DFT results

We ran WC on AlB2-type YB2 (space group P6/mmm) (-3.6% biaxial strain in the (0001) plane, other dimensions held) and found that its density of states within about 0.2 eV of the Fermi level is 0.369 states/eV per atom, its mean Fermi velocity is 5.736 10⁵ m/s, its energy relative to the unstrained cell is 44.47 meV/atom and its mean in-plane stress, positive in tension is -17.76 GPa.

When MgZnO2 (space group P-4m2) (+2% biaxial strain in the (100) plane) is calculated with PBEsol, the mean electron effective mass is 0.25 m_e.

When Os (space group P63/mmc) (at 3 GPa) is calculated with PBEsol (remark: without LO-TO splitting), the highest zone-center phonon frequency is 227 cm-1.

Experimentally, unstrained RuAl (Pm-3m) has a resistivity of 14.3 μΩ cm (polycrystal, 300 K, van der Pauw). We ran PBEsol on CsCl-type RuAl (+2.4% biaxial strain in the (001) plane) and found that its lowest optical phonon at the zone centre (negative if imaginary) is 298.9 cm⁻¹, its resistivity from phonons at 300 K (in the basal plane) is 7.549 μΩ cm, its resistivity from phonons at 300 K (along c) is 7.086 μΩ cm, its electron-phonon coupling constant λ is 0.385 and its electrons' mean free path at 300 K is 8.200 nm.

When ZrN (Fm-3m) at ambient pressure is measured, the volume is 11.99 Å³/atom (diffraction). We ran PBEsol on rock-salt ZrN (space group Fm-3m) (at 10 GPa) and found that its volume is 11.4 Å³/atom.

Experiment gives TiB2 (P6/mmm) a C33 of 440 GPa (single crystal), a C44 of 263.2 GPa (single crystal, 300 K, rectangular parallelepiped resonance), a Poisson's ratio of 0.11 (ceramic, hot pressed), a longitudinal speed of sound of 11.4 km/s (polycrystal, 293 K, evaluation of measured elastic moduli), a transverse speed of sound of 7.431 km/s (ceramic) and a Debye temperature of 1217 K (from elastic constants, resonant ultrasound spectroscopy). We ran PBEsol on AlB2-type TiB2 and found that its elastic constant C33 is 473.8 GPa, its elastic constant C44 is 275.2 GPa, its Poisson's ratio (Hill average) is 0.121, its longitudinal speed of sound in a polycrystal is 11.67 km/s, its transverse speed of sound in a polycrystal is 7.665 km/s and its elastic Debye temperature is 1230 K.

When ScInN2 (space group R3m) is calculated with PET-MAD-S 1.6 (machine-learned potential), the shear modulus (Hill average) is 48.46 GPa, the Young's modulus (Hill average) is 129.9 GPa, the elastic constant C11 is 223.3 GPa, the elastic constant C12 is 103.1 GPa, the elastic constant C13 is 82.46 GPa and the elastic constant C33 is 234.1 GPa.

We ran r2SCAN on VWN2 (space group Imm2) and found that its formation energy is -0.86 eV/atom.